{"formula": "Al2In6Sb7As", "sg": "Cm", "xc": "PET-OMAD-S (machine-learned potential)", "polycrystalline longitudinal sound velocity [km s⁻¹]": 3.675, "S-wave velocity of the polycrystalline material [km s⁻¹]": 1.980, "θ_D^el [K]": 206.8}
{"formula": "osmium diselenide", "case": "film with its surfaces parallel to the (001) planes, thickness: approx. 9 Å", "xc": "GGA-PBEsol", "calculated smallest direct gap [eV]": 0.244}
{"formula": "MgZn3O4(010) surface", "sg": "Amm2", "case": "11.7 Å thick", "experiment": "MgZn3O4 (alloy, P63mc): band gap 3.83 eV (film, optical absorption)", "xc": "GGA-PBEsol", "remark": "doubtful: the gap is so narrow that the bands may be crossed or inverted", "calculated band gap E_g [eV]": 0.1}
{"formula": "V5Si3", "sg": "P63/mcm", "case": "neutral V vacancy (15-fold site), 32-atom cell", "xc": "GGA-PBE", "mean outward relaxation of the nearest neighbours around the defect [Å]": -0.001, "largest host-atom relaxation distance [Å]": 0.239}
{"formula": "TiTa2Al9", "sg": "C2/m", "xc": "GGA-PBEsol", "density of states within about 0.4 eV of the Fermi energy [states/eV per atom]": 0.262}
{"formula": "lanthanum monoxide(110) surface", "sg": "Fm-3m", "case": "9.0 Å thick", "xc": "SevenNet-l3i5 (machine-learned potential)", "surface energy σ [J m-2]": 0.8}
{"formula": "HfCoB", "sg": "P-62m", "xc": "r2SCAN meta-GGA", "remark": "doubtful: it includes the strain energy of another functional's geometry", "formation energy [eV per atom]": -0.6}
{"formula": "hexagonal germanium dioxide(0001) surface", "case": "9.5 Å thick", "xc": "GGA-PBEsol", "surface energy σ [J m-2]": 0.6}
{"formula": "CdZnTe2(11-20) surface", "sg": "P3m1", "case": "4.4 Å thick", "xc": "PBE+D4", "calculated band gap E_g [eV]": 2.4}
{"formula": "rutile-type vanadium(II) fluoride", "experiment": "volume 12.44 Å³/atom (diffraction)", "xc": "GGA-PBE", "average volume per atom [A^3/atom]": 13}
{"formula": "Mg3ZnO4(010) surface", "sg": "C2/m", "case": "7.5 Å thick", "xc": "RPBE", "remark": "doubtful: it includes the strain energy of another functional's geometry", "surface energy σ [J m-2]": 1.7}
{"formula": "MgCdTe2(11-20) surface", "sg": "P3m1", "case": "9.1 Å thick", "xc": "HSE06@PBE", "ionization potential [eV]": 6.1}
{"formula": "ZrO2", "sg": "Pca21", "case": "(100) surface, 5.3 Å film", "experiment": "bulk ZrO2 (phase not stated): band gap 5.8 eV", "xc": "GGA-PBEsol", "calculated band gap E_g [eV]": 3.7}
{"formula": "Cu2InAlO4", "sg": "Pnnm", "xc": "GGA-PBE", "formation energy [eV per atom]": -1.5}
{"formula": "potassium tetrafluoroaurate", "sg": "I4/mcm", "case": "Cl-on-F substitution (Cl_F), 1/16 substitution", "xc": "GGA-PBEsol", "calculated largest eigenvalue gap in the neighborhood of the Fermi level [eV]": 2.230, "calculated energy separation between the highest filled and lowest empty states [eV]": 1.977}
{"formula": "Ga2SbBi", "sg": "I-42d", "case": "Sn-on-Bi substitution (Sn_Bi), 1/8 substitution", "xc": "GGA-PBE", "lattice parameter along the a axis [Å]": 6.309, "length of lattice vector c [Å]": 12.65, "average bond length at the dopant site (4 nearest neighbors) [Å]": 2.671, "atomic volume change ΔΩ/Ω_0 [%]": -0.722}
{"formula": "beta-cobalt aluminide", "xc": "PW91", "remark": "doubtful", "density of states within about 0.4 eV of the Fermi energy [states/eV per atom]": 0.419}
{"formula": "Ru2Pt", "sg": "Immm", "case": "neutral Ru monovacancy (V_Ru), calculated in a cell of 27 atoms", "xc": "r2SCAN meta-GGA", "mean outward relaxation of the nearest neighbours around the defect [Å]": 0.007, "largest host-atom relaxation distance [Å]": 0.080}
{"formula": "germanium diselenide(010) surface", "sg": "Fdd2", "case": "16.1 Å thick", "xc": "GGA-PBE", "nearest-neighbor distance averaged over all atoms [Å]": 2.400, "height difference between the highest and lowest nuclei in the film [Å]": 14.63, "minimum interatomic distance [Å]": 2.375}
{"formula": "Hf2TeSeS2", "case": "freestanding sheet", "xc": "HSEsol", "remark": "doubtful: it includes the strain energy of another functional's geometry", "mixing enthalpy ΔH_mix with respect to HfSeS and HfTeS in the same 2D structure [meV atom⁻¹]": 1.070}
{"formula": "Eu4Se3S", "sg": "Pm-3m", "xc": "GGA-PBE", "remark": "doubtful", "density of states within about 0.4 eV of the Fermi energy [states/eV per atom]": 0.229, "spin polarization near E_F [%]": 82.16}
{"formula": "potassium tetrachloropalladate(II)", "sg": "P4/mmm", "case": "neutral Cl monovacancy (V_Cl), 28-atom simulation cell, +0.75% equibiaxial strain parallel to (001)", "xc": "GGA-PBEsol", "total magnetization of the cell [Bohr magnetons]": 1, "highest spin moment of any atom [Bohr magnetons]": 0.512}
{"formula": "Ga3AlAs2Bi2(010) surface", "sg": "Cm", "case": "10.8 Å thick", "xc": "GGA-PBE", "calculated band gap E_g [eV]": 0.4}
{"formula": "Ga4AlAs5", "sg": "Cm", "xc": "GGA-PBE", "average volume per atom [A^3/atom]": 24}
{"formula": "corundum-type In2O3", "sg": "R-3c", "xc": "GGA-PBE", "elastic stiffness constant C44 [GPa]": 56.23, "Poisson's ratio (Voigt–Reuss–Hill average)": 0.325, "polycrystalline longitudinal sound velocity [km s⁻¹]": 5.753, "S-wave velocity of the polycrystalline material [km s⁻¹]": 2.929, "θ_D^el [K]": 412.7}
{"formula": "BO2N", "sg": "Pmm2", "case": "freestanding sheet, 1-layer slab", "xc": "HSE06@PBE", "calculated smallest direct gap [eV]": 2.434}
{"formula": "Cs2H4AsPO8", "sg": "Pm", "xc": "GGA-PBE", "formation energy [eV per atom]": -1.6}
{"formula": "ZrTiN2", "sg": "R-3m", "case": "neutral Zr-on-Ti antisite, 28-atom cell, from the pure elements", "xc": "PET-OMat-S (machine-learned potential)", "ΔE_f [eV]": 0.0}
{"formula": "silica", "sg": "P1", "case": "neutral Li interstitial defect (Li_i), Si-rich limit, 24-atom supercell", "xc": "revPBE", "remark": "doubtful: it includes the strain energy of another functional's geometry", "ΔE_f [eV]": 1.3}
{"formula": "TaWSe4", "sg": "P-6m2", "case": "Sb-on-Se substitution (Sb_Se) (next to 3 W), 1/16 substitution", "xc": "PBE+D3(BJ)", "lattice parameter along the a axis [Å]": 3.364, "length of lattice vector c [Å]": 12.64, "average bond length at the dopant site (3 nearest neighbors) [Å]": 2.758, "atomic volume change ΔΩ/Ω_0 [%]": 0.214}
{"formula": "beta-gallium oxide(100) surface", "case": "5.9 Å thick", "xc": "PBE+D3(BJ)", "ionization potential [eV]": 6.9}
{"formula": "In4GaP5", "sg": "Cm", "case": "neutral Ga self-interstitial (Ga_i), calculated in a cell of 30 atoms", "xc": "PW91", "remark": "doubtful", "total magnetization of the cell [Bohr magnetons]": 0.095, "highest spin moment of any atom [Bohr magnetons]": 0.008}